BaSrTi₂O₆ (space group Fm-3m, no. 225); GGA-PBEsol; conduction-band effective mass 0.55 mₑ
C, freestanding sheet, strained +0.8% along both in-plane axes; GGA-PBE; strain energy 4.235 meV atom⁻¹; mean normal membrane stress (tension positive) 3.203 N/m
Hf₂Ru₂VN₅ (space group I4/mmm, no. 139); GGA-PBEsol (remark: doubtful); max. atomic spin moment m_s 0.786 μ_B
WSeS (space group P-3m1, no. 164), uniaxially strained by -1.2% along [1-100]; HSE06@PBE; calculated VBM–CBM gap 1.31 eV; vs experiment: WSeS (P3m1): optical gap 1.9 eV (film, 1 layer, 0 K, photoluminescence)
Sr₂HfFeO₆ (space group Fm-3m, no. 225), under biaxial strain of -1.6% in the (001) plane; GGA-PBEsol; volume per atom 11.6 Å^3/atom
Sr2AlNbO6 (space group P4/mmm); PW91; calculated VBM–CBM gap 0.53 eV
Al₅P₃As₂ (space group R3m, no. 160), uniaxially strained by +1% along [0001]; GFN1-xTB (tight binding); volume per atom 21.6 Å^3/atom
CaRuO₃ (space group Pm-3m, no. 221), cell parameters taken from CaSnO₃; RPBE; magnetic moment per atom 0.48 μ_B/atom
Ni3Cu3Al2 (space group Pmm2), on the lattice of Ni3Cu3Sn2; GGA-PBEsol; near-Fermi-level density of states (DOS, window half-width ≈ 0.2 eV) 0.562 states/eV per atom
Ba₂LaSbO₆ (space group R-3, no. 148), under biaxial strain of +1% in the (0001) plane; r²SCAN; volume per atom 16.3 Å^3/atom
PbSnI4, sheet; HSE06; calculated direct gap E_g,dir 3.223 eV
Al₂AsSb (space group R3m, no. 160), +6.75% [1-100]/[0001] shear strain; HSE06@PBE; calculated direct gap E_g,dir 0.890 eV
CdI2-type MgBr2 (space group P-3m1), +1% biaxial strain in the (0001) plane; GGA-PBEsol; calculated VBM–CBM gap 4.10 eV; vs experiment: unstrained MgBr2 (P-3m1): band gap 8.2 eV
RuNi₅Cu₂Al₈ (space group Cmmm, no. 65); GGA-PBE; ΔH_f -0.58 eV per atom
Mn₃ZnSSe₃ (space group Pm, no. 6); PET-OMat-S (machine-learned potential); Voigt–Reuss–Hill shear modulus 16.23 GPa; aggregate Young's modulus Y (VRH) 44.11 GPa
thiospinel CuIr2S4 (space group Fd-3m), -1.5% biaxial strain in the (001) plane; GGA-PBE; volume per atom 17.2 Å^3/atom; vs experiment: unstrained CuIr2S4 (Fd-3m): volume 17.05 Å³/atom (295 K, diffraction)
Hg2TeO3 (space group Pma2), at 2 GPa; r2SCAN+D3(BJ); maximum first-shell bond length around oxygen 2.214 angstrom; change in cell volume -8.757 %
Li₂CdZnP₂ (space group R3m, no. 160), under biaxial strain of -2% in the (0001) plane; GGA-PBEsol; ε_⊥ (normal to the (0001) plane) 0.977 %
zinc-blende CdSe (space group F-43m, no. 216), under biaxial strain of -1% in the (001) plane; MACE-MPA-0 (machine-learned potential); strain energy 0.628 meV atom⁻¹; average in-plane normal stress (+ tensile, − compressive) -0.334 GPa
Sn₂GeSi (space group P3m1, no. 156), uniaxially strained by +2% along [0001]; GGA-PBE; lattice parameter a 4.265 angstrom; lattice constant c 7.387 angstrom; ρ 4.825 g/cm³; average distance from each atom to its closest neighbor 2.626 angstrom; shortest Ge–neighbor distance in the first coordination shell 2.565 angstrom; maximum first-shell bond length around germanium 2.723 angstrom
ZrHfO₄ (space group P-4m2, no. 115), under 12 GPa; PW91; volume per atom 10.8 Å^3/atom
InAl2P2Sb (space group P3m1); GGA-PBE; bulk modulus 61 GPa
Ga3Ge2 (space group P4/mbm); r²SCAN; ΔH_f 0.29 eV per atom
Ta₄CrC₅ (space group R-3m, no. 166); SevenNet-l3i5 (machine-learned potential); volume per atom 10.8 Å^3/atom
ScPb₂BiO₆ (space group Imm2, no. 44); GGA-PBE; conduction-band effective mass 0.66 mₑ
BaCaNb₂O₆ (space group P4/mmm, no. 123); GGA-PBEsol; near-Fermi-level density of states (DOS, window half-width ≈ 0.2 eV) 0.246 states/eV per atom
PtNi5 (space group P2/m), +2.25% uniaxial strain along [010]; WC; near-Fermi-level density of states (DOS, window half-width ≈ 0.2 eV) 1.689 states/eV per atom; spin polarisation in the vicinity of the Fermi level -73.23 %; max. atomic spin moment m_s 0.737 μ_B
Ba3ZrTi2O9 (space group Pmm2), +2.4% biaxial strain in the (001) plane; r²SCAN; strain energy 14.59 meV atom⁻¹; average in-plane normal stress (+ tensile, − compressive) 7.138 GPa
NbIr3 (space group Pm-3m); PET-OMat-S (machine-learned potential); isotropic aggregate V_P 5.452 km/s; polycrystalline transverse sound velocity 3.228 km/s; Debye temperature derived from elastic moduli 430.1 K
BaBi₂ (space group Cmcm, no. 63); PET-OMat-S (machine-learned potential); ΔH_f -0.59 eV per atom
Al₂TaNbN₄O₂ (space group P1, no. 1), uniaxially strained by -2.4% along [100]; GLLB-SC; calculated direct gap E_g,dir 4.980 eV
GaP; LDA (remark: without LO-TO splitting); highest-frequency Γ mode without LO–TO splitting 365 cm-1; vs experiment: highest zone-centre phonon 364.2 cm⁻¹ (far-infrared ellipsometry)